With GGA-PBEsol, we obtain for VLiBeO4 (I-4, No. 82) a calculated lowest direct bandgap of 3.698 eV.
With M08-SO, we obtain for TiSi3C4 (Amm2, No. 38) ((001) biaxial strain, ε = +2%) a calculated lowest direct bandgap of 5.066 eV.
With HSE, we obtain for In2Ga3Al2P7 (R3m) a calculated lowest direct bandgap of 1.846 eV.
Calculations on HgCd2MgTe4 (Pm, No. 6) (P = 2 GPa) with BEEF-vdW yield a calculated lowest direct bandgap of 0.574 eV.
With r2SCAN0, we obtain for GaZn2CuTe4 (I-42m, No. 121) (lattice parameters set to CuCd2GaTe4 values) a calculated lowest direct bandgap of 2.022 eV.
With HSE, we obtain for AlSiS (R-3m) a calculated lowest direct bandgap of 2.198 eV.
With B3PW91, we obtain for Al2CO (R-3m, No. 166) (P = 6 GPa) a calculated lowest direct bandgap of 2.317 eV.
With HISS+SOC, we obtain for PbCsBr3 (Cmcm, No. 63) ((010) biaxial strain, ε = +2.4%) a calculated lowest direct bandgap of 3.057 eV.
With M06, we obtain for Al3Ga2N5 (R3m, No. 160) ((0001) biaxial strain, ε = -3.6%) a calculated lowest direct bandgap of 5.189 eV. Experiment gives Al3Ga2N5 (alloy, P63mc) a band gap of 5.0 eV (film, 10 K, band-edge photoluminescence peak).
Calculations on chalcopyrite GaAgSe2 (+2.4% axial strain in the [110] direction) with GW (G0W0@HSE06) yield a calculated lowest direct bandgap of 1.691 eV. Measurements on unstrained GaAgSe2 (I-42d) find a band gap of 1.83 eV (direct).
With MS2, we obtain for LiC2O2 (C2/m, No. 12) ((010) biaxial strain, ε = +1%) a calculated lowest direct bandgap of 3.092 eV.
With r2SCAN+D3(BJ), we obtain for Hf3SrBaO8 (Cm, No. 8) a calculated lowest direct bandgap of 4.915 eV.
Calculations on NbK2AsO6 (Fm-3m, No. 225) with HSE yield a calculated lowest direct bandgap of 3.452 eV.
Calculations on AgYOS (R-3m, No. 166) (lattice parameters set to YAgOSe values) with GW (G0W0@HSE06) yield a calculated lowest direct bandgap of 2.119 eV.
With GGA-PBEsol, we obtain for Ga4AlP2As3 (R3m) (+3% biaxial strain in the (0001) plane) a calculated lowest direct bandgap of 0.552 eV.
With r²SCAN, we obtain for ZnCd3Mg2Se6 (P-4m2, No. 115) a calculated lowest direct bandgap of 1.753 eV.